First-principles data

formula; symmetry; experiment; method; calculated lowest direct band-gap energy E_dir [eV]
CaMoO4; P2/c; CaMoO4 (tetragonal scheelite, I41/a): band gap 3.79 eV (powder, UV-vis diffuse reflectance); GW (G0W0 from HSE06); 5.284
AlAuTi; F-43m; -; PBE0; 2.211